First-principles data

- ordered Hf₀.₂₅Zr₀.₅Ti₀.₂₅O₂ (No. 121), -2% isotropic strain within the (110) plane: MACE-MPA-0 (machine-learned potential) volume 11.2 Å³ per atom
- CoNi4Si10 (Immm), +1% uniaxial strain along [001]: PBE volume 13.3 Å³ per atom
- HfO₈Si₂Sn (No. 119), +1% isotropic strain within the (110) plane: SevenNet-l3i5 (machine-learned potential) volume 11.1 Å³ per atom
- Ag₃BrI₂ (No. 187): PBE volume 28.4 Å³ per atom
- O₈Ti₃V (No. 71), uniaxial strain ε = -1% along [010]: CHGNet 0.3.0 (machine-learned potential) volume 10.6 Å³ per atom
- Pb2TiHfO6 (Amm2): MACE-MPA-0 (machine-learned potential) volume 13.9 Å³ per atom
- HfSnO4 (P4/mmm): CHGNet 0.3.0 (machine-learned potential) volume 11.1 Å³ per atom
- Ba2ZrHfO6 (Fm-3m): SCAN volume 14.6 Å³ per atom
- CuRh (No. 187): PBEsol volume 12.7 Å³ per atom
- O₆SnSr₂Zr (No. 38): rigid-ion Morse (force field) (remark: doubtful) volume 14.0 Å³ per atom
- C₃Hf₄N₄Zr₃ (No. 107): PET-OMat-S (machine-learned potential) volume 12.2 Å³ per atom
- BiGe₂Sb₃Se₈ (No. 8): rev-vdW-DF2 volume 26.3 Å³ per atom
- O₂Ti (No. 180): r2SCAN volume 19.8 Å³ per atom [experiment: O2Ti (P42/mnm): volume 10.39 Å³/atom (300 K, diffraction)]
- InN₇Sc₆ (No. 166), -1% isotropic strain within the (0001) plane: PBEsol volume 11.2 Å³ per atom
- ordered W₀.₁₂₅Mo₀.₈₇₅ (No. 10): PET-OMat-S (machine-learned potential) volume 15.8 Å³ per atom
- SiGe (Cm): PET-OMAD-S (machine-learned potential) volume 21.2 Å³ per atom
- rock-salt YSe (Fm-3m), at 3 GPa: PET-OMAD-S (machine-learned potential) volume 22.2 Å³ per atom [experiment: YSe (Fm-3m) at ambient pressure: volume 23.19 Å³/atom (diffraction)]
- WO3 (P4/nmm), +0.75% uniaxial strain along [001]: PET-OMat-S (machine-learned potential) volume 14.4 Å³ per atom [experiment: unstrained WO3 (P4/nmm): volume 13.83 Å³/atom (diffraction)]
- AgMnO₄Os (No. 91): PBE+U volume 13.1 Å³ per atom
- BNi₆Si₂ (No. 189), -0.8% isotropic strain within the (101̄0) plane: PBEsol volume 9.9 Å³ per atom [experiment: unstrained BNi6Si2 (P-62m): volume 10.38 Å³/atom (diffraction)]
- H-BLaO₃ (No. 11), uniaxial strain ε = +2% along [001]: PBE volume 13.2 Å³ per atom [experiment: unstrained BLaO3 (P21/m): volume 12.86 Å³/atom (diffraction)]
- Ag (No. 139): r2SCAN volume 17.4 Å³ per atom [experiment: Ag (Fm-3m): volume 17.06 Å³/atom (diffraction)]
- Ga₃Nd (No. 221), -0.8% isotropic strain within the (001) plane: PBEsol volume 19.1 Å³ per atom
- In (I4/mmm): SevenNet-0 (machine-learned potential) (remark: doubtful) volume 27.7 Å³ per atom [experiment: volume 26.14 Å³/atom (diffraction)]